{"formula": "Be1 S2 Se2 Zn3", "sg": "R3m, #160", "case": "(11-20)-oriented surface, 7.6 Å thin film", "xc": "HSE06", "surface energy σ [J m⁻²]": 0.39}
{"formula": "Se3 Ta2", "sg": "P2_1/m, #11", "case": "(010)-oriented surface, 5.0 Å thin film", "xc": "PBEsol", "surface energy σ [J m⁻²]": 0.93}
{"formula": "Al3 Ge4 Mo4 Si1", "sg": "Imm2, #44", "xc": "r2SCAN+rVV10", "volume [Å^3/atom]": 14.7}
{"formula": "La1 Pt2 Si1 Zn1", "sg": "P4/nmm, #129", "case": "aluminum dopant on a zinc site (AlZn), x_Al = 12.5%", "xc": "r2SCAN", "density of electronic states g(E) within roughly 0.4 eV on either side of the Fermi level [states/eV per atom]": 0.650}
{"formula": "C1 Ge1 Hf3 N1", "sg": "P-3m1, #164", "xc": "HSE06", "K_0 [GPa]": 197}
{"formula": "Mg4CuZn", "case": "(100) film, about 13 Å thick", "xc": "PBEsol+D3(BJ)", "WF [eV]": 3.49}
{"formula": "ordered Ta0.5Nb0.5N", "sg": "P-3m1, #164", "case": "neutral niobium vacancy defect (VNb), 36-atom host supercell", "xc": "r2SCAN", "density of electronic states g(E) within roughly 0.4 eV on either side of the Fermi level [states/eV per atom]": 0.320}
{"formula": "Be1 Mg1 P4 Sn2", "sg": "I-4, #82", "xc": "SevenNet-0 (machine-learned potential)", "volume [Å^3/atom]": 22.7}
{"formula": "Ag1 In2 Mn1 Se4", "sg": "I-42m, #121", "case": "neutral indium vacancy defect (VIn), 32-atom supercell, referenced to the pure elements", "xc": "LDA", "remark": "doubtful: it includes the strain energy of another functional's geometry", "formation energy [eV]": 0.68}
{"formula": "Hf1 Si1 W1", "sg": "Pnma, #62", "case": "ruthenium dopant on a hafnium site (RuHf), 1-in-8 replacement", "xc": "r2SCAN+SOC", "remark": "doubtful: it includes the strain energy of another functional's geometry", "energy of substitution [eV]": 2.41}
{"formula": "B2 Lu1 O6 Sc1", "sg": "R-3, #148", "case": "neutral lutetium vacancy defect (VLu), 40-atom host supercell", "xc": "r2SCAN+D3(BJ)", "total spin moment m_s of the cell [Bohr magnetons]": 3, "maximum site-projected spin moment [Bohr magnetons]": 0.229}
{"formula": "Ge2 Hf1 Sc2", "sg": "P4/mbm, #127", "case": "(100)-oriented surface, 3.6 Å thin film", "xc": "AM05", "remark": "doubtful: it includes the strain energy of another functional's geometry", "surface energy σ [J m⁻²]": 2.05}
{"formula": "Ga3 Ir1 Y2", "sg": "P6_3/mmc, #194", "xc": "PBEsol", "formation energy from the elements [eV/atom]": -0.79}
{"formula": "Au1 Bi1 In1", "sg": "C2/m, #12", "xc": "BLYP", "density of electronic states g(E) within roughly 0.4 eV on either side of the Fermi level [states/eV per atom]": 0.383}
{"formula": "cubic TiS2", "sg": "Fd-3m", "case": "Ge substituting for Ti, 1 in 16", "xc": "rVV10", "remark": "doubtful: it includes the strain energy of another functional's geometry", "energy of substitution [eV]": 3.87}
{"formula": "Ag4 Pd5 Pt1", "sg": "P4/mmm, #123", "xc": "PBEsol", "volume [Å^3/atom]": 15.4}
{"formula": "Au1 Nb1", "sg": "Cmme, #67", "xc": "SevenNet-l3i5 (machine-learned potential)", "remark": "doubtful: it relaxed to a cell whose proportions differ from the given one's by over 8%", "softest optical mode frequency at q = 0 (negative if unstable) [cm⁻¹]": 51.99}
{"formula": "ordered Sr0.125Ca0.875", "sg": "Fm-3m, #225", "case": "potassium dopant on a strontium site (KSr), 1-in-4 replacement", "xc": "rev-vdW-DF2", "density of electronic states g(E) within roughly 0.4 eV on either side of the Fermi level [states/eV per atom]": 1.246}
{"formula": "Nb1 Rh5 Zr6", "sg": "C2/m, #12", "case": "titanium dopant on a zirconium site (TiZr) (next to 2 Nb and 6 Rh), 1-in-12 replacement", "xc": "HSE06", "remark": "doubtful: it includes the strain energy of another functional's geometry", "energy of substitution [eV]": 0.09}
{"formula": "Mg3 N8 Ta3 Ti1", "sg": "R-3m, #166", "case": "neutral interstitial magnesium (Mg_i), 30-atom supercell, referenced to the pure elements", "xc": "r2SCAN", "formation energy [eV]": -2.56}
{"formula": "Ag1 Rh1 Te4", "sg": "P2/m, #10", "xc": "PBEsol", "volume [Å^3/atom]": 25.2}
{"formula": "Al1 Ga1 In2 Sb4", "sg": "Pm, #6", "case": "neutral aluminum vacancy defect (VAl) (site 1 of 2), 32-atom supercell, referenced to the pure elements", "xc": "PBEsol", "remark": "doubtful", "formation energy [eV]": 2.04}
{"formula": "Bi1 I1 Se1", "sg": "Pnma, #62", "case": "tellurium dopant on an iodine site (TeI), 1-in-8 replacement", "experiment": "undoped Bi1 I1 Se1 (Pnma): band gap 1.29 eV (powder, diffuse reflectance)", "xc": "TPSS", "calculated maximum gap around the Fermi energy [eV]": 0.940, "calculated HOMO-LUMO energy gap ΔE_HL [eV]": 0.351}
{"formula": "Ag2Cu7Al3", "sg": "Imm2", "xc": "PET-MAD-S 1.6 (machine-learned potential)", "remark": "without LO-TO splitting", "highest Γ-point phonon frequency [cm⁻¹]": 294}
{"formula": "La3 N1 Se1 Te1", "sg": "P2_1/m, #11", "case": "(010)-oriented surface, 6.3 Å thin film", "xc": "r2SCAN", "WF [eV]": 2.68}
{"formula": "Ga2 N1 P1", "sg": "Pmc2_1, #26", "xc": "PBEsol", "volume [Å^3/atom]": 15.3}
{"formula": "Ba2 Cu1 Ni1", "sg": "R3m, #160", "case": "(11-20)-oriented surface, 8.6 Å thin film", "xc": "LDA", "WF [eV]": 1.62}
{"formula": "Hg2Zn3Se4Te", "sg": "Imm2", "xc": "PBEsol", "softest optical mode frequency at q = 0 (negative if unstable) [cm⁻¹]": 16.04}
{"formula": "PrFe4As12", "sg": "Im-3", "case": "neutral Fe interstitial, 34-atom cell, from the pure elements", "xc": "MACE-MPA-0+D3(BJ) (machine-learned potential)", "formation energy [eV]": 1.03}
{"formula": "Br6 Rb2 Zr1", "sg": "Fm-3m, #225", "case": "(111)-oriented surface, 18.4 Å thin film", "xc": "r2SCAN+rVV10", "EA [eV]": 3.47}
{"formula": "Au1 La2 Pt1 Zn4", "sg": "Amm2, #38", "case": "neutral gold vacancy defect (VAu), 32-atom host supercell", "xc": "PBEsol", "density of electronic states g(E) within roughly 0.4 eV on either side of the Fermi level [states/eV per atom]": 0.584}
{"formula": "Ti2Pd2InBi", "sg": "I-42d", "case": "(110) surface, 8.8 Å film", "xc": "PBEsol", "WF [eV]": 4.11}